* ZnCd2Se3 (I-4m2), +1% biaxial strain in the (001) plane: GLLB-SC computed smallest direct gap 1.539 eV; vs observed: unstrained ZnCd2Se3 (alloy, P63mc): band gap = 1.99 eV (295 K, photoluminescence)
* SnCaCl4 (P4/nmm), at 1 GPa: rev-vdW-DF2 volume 24.5 Å³/atom
* TaZrC2 (R-3m): GGA-PBEsol density of states within about 0.2 eV of the Fermi level 0.284 states/eV per atom, mean Fermi velocity 7.230 10⁵ m/s
* MgSn5O6 (Pm): PBE+D3(BJ) volume 17.5 Å³/atom
* Nd2Li3Ag (R-3m): GGA-PBEsol density of states within about 0.2 eV of the Fermi level 2.737 states/eV per atom, spin polarisation near the Fermi level 73.09 %, largest spin moment on one atom 3.388 μB
* W2NbCrN4 (P3m1), -2% biaxial strain in the (0001) plane: CHGNet 0.3.0 (machine-learned potential) energy relative to the unstrained cell 10.91 meV/atom, mean in-plane stress, positive in tension -8.181 GPa
* TiSiC2 (P63mc): GGA-PBE bulk modulus 179 GPa
* Cr3InO4Cl4, 2D sheet, -0.75% biaxial strain in its plane: GGA-PBEsol net moment 0.75 μB/atom
* 1T-TaSe2 (P-3m1), -4.5% biaxial strain in the (0001) plane: PBE+D3(BJ) lattice constant a 3.284 Å, lattice constant c 6.302 Å, density 9.563 g/cm³, mean distance to the nearest neighbour 2.573 Å, shortest distance from Ta to its first shell of neighbours 2.573 Å, longest distance from Ta to its first shell of neighbours 2.573 Å; vs observed: unstrained TaSe2 (1T, P-3m1): a = 3.477, c = 6.272 Å, density = 8.569 g/cm³
* InLiSe2 (P-4m2): optB88-vdW computed band gap 1.05 eV; vs observed: InLiSe2 (Pna21): band gap = 2.83 eV (300 K, UV-vis-NIR transmission)
* TiHf2N2O (I4/mmm): SevenNet-l3i5 (machine-learned potential) energy of formation -1.95 eV/atom
* spinel Hf3N4: TPSS volume 13.3 Å³/atom; vs observed: Hf3N4 (I-43d): volume = 10.75 Å³/atom (diffraction)